DFT results

Ge2SSe [Pmn2_1], under biaxial strain of -0.8% in the (010) plane
functional: GW (G0W0 from PBE)
computed energy gap: 1.14 eV
experiment: unstrained Ge2SSe (alloy, Pnma): band gap = 1.38 eV (polarised absorption and photoreflectance)